First-principles data

Crystal; Symmetry; Case; Method; Remark; Result; measured
WSn2S3Te2Se; Cm; -; rev-vdW-DF2; -; average of the 6 shortest interatomic distances from the W site 2.507 Å; -
CO2; Pa-3; -1.5% uniaxial strain along [110]; PET-OMat-S+D3(BJ) (machine-learned potential); -; V/N 15 Å³ per atom; unstrained CO2 (Pa-3): volume = 14.82 Å³/atom (150 K, diffraction)
Co4CuAg; P4/mmm; -; SCAN; -; "D(E) averaged from about 0.2 eV below to about 0.2 eV above EF 0.710 states/eV per atom; DOS spin polarization near EF -64.17 %; largest local magnetic moment (spin contribution) 1.882 Bohr magnetons"; -
Y2PN2; I4/mmm; -; DFT-HSE06; -; ΔHf -0.6 eV/atom; -
Sc4Co3; R-3m; -; DFT-PBEsol; without LO-TO splitting; top zone-centre optical mode 273 cm^-1; -
HgIn4Sb4Se; R3m; -; DFT-r2SCAN; -; "crystallographic density Dx 5.942 g/cm^3; mean nearest-neighbor separation 2.769 Å; lattice parameter a 4.610 Å; unit cell dimension c 55.85 Å; average of the 4 shortest interatomic distances from the Se site 2.773 Å"; -
Nb6C5N; P-31m; -; DFT-r2SCAN; -; V/N 11 Å³ per atom; -
Ti3PtO; Pm-3m; -; SevenNet-0 (machine-learned potential); without LO-TO splitting; top zone-centre optical mode 210 cm^-1; -
Sc2MnCo3; Cmmm; keeping the Sc2MnRh3 lattice; PBEsol+DMFT; -; "largest screened d-shell local moment in the paramagnetic phase 3.564 Bohr magnetons; maximum equal-time d-shell moment 3.720 Bohr magnetons"; -
MgHg2Hf3Ti3Ag3; Cmm2; -0.5% uniaxial strain parallel to [010]; DFT-PBEsol; -; calculated VBM–CBM gap 0.0 eV; -
Ca2In; Cmcm; at 3 GPa; r2SCAN+D3(BJ); -; D(E) averaged from about 0.2 eV below to about 0.2 eV above EF 0.606 states/eV per atom; -
ZnAg2SiTe3S; P1; -; PBEsol+D3; doubtful: it includes the strain energy of another functional's geometry; ΔHf -0.2 eV/atom; -
Ga2Al2NAs3; P-4m2; +1.5% biaxial strain in the (001) plane; DFT-HSE06; -; calculated VBM–CBM gap 1.3 eV; -
MgZn4Se2Te3; R3m; -; DFT (LDA); -; calculated smallest direct gap 0.606 eV; -
ScAl2GaN4; Cmmm; -; DFT-PBEsol; -; ΔHf -1.2 eV/atom; -
WMoS3Se; -; sheet, uniaxial strain of -2% in the sheet plane, transverse to the shortest primitive vector; WC; doubtful; effective mass of electrons 0.44 m0; -